Calculated properties

When TaYN₂O (P2₁/c) is calculated with HSE06+BSE, the index of refraction at 589 nm (excitons included) is 3.095. When TiCoScSi₂ (C2/m) is calculated with PET-OMat-S (machine-learned potential), the bulk elastic modulus is 138 GPa. When C₁₄H₁₂N₂O₄ (P1̄) (pressurized to 3 GPa) is calculated with DFT (LDA), the mh* (harmonic average over directions) is 3.850 m_e. When Pd₂BaSb₂ (I4/mmm) (+3.6% [100] uniaxial strain, lateral dimensions fixed) is calculated with DFT (r2SCAN), the average nearest-neighbor distance is 2.882 Å, the minimum distance from Pd to its nearest neighbors is 2.695 Å and the longest Pd–neighbour distance in the first coordination sphere is 2.739 Å. We ran hybrid DFT (HSE06) on UCo2Ge2 (P4/mmm) (remark: doubtful) and found that its average volume per atom is 16.8 A^3/atom. When UCo2Ge2 (I4/mmm) is measured, the volume is 15.81 Å³/atom (diffraction). When WB2 (R-3m) is calculated with HSE03, the calculated band gap is 0.00 eV. Experimentally, WB2 (P63/mmc) has a band gap of 0 eV (metallic, no gap). When SnInIrCa (Cmc2₁) (pressurized to 2 GPa) is calculated with DFT (LDA), the calculated band gap is 0.00 eV. When W₂V₃ (C2/m) is calculated with DFT (r2SCAN), the lattice parameter a is 12.60 Å, the unit-cell parameter b is 4.264 Å, the unit-cell edge length c is 5.378 Å, the ρ_calc is 12.10 g cm⁻³, the average nearest-neighbor distance is 2.612 Å and the angle between the a and c axes of the conventional cell is 98.66 °.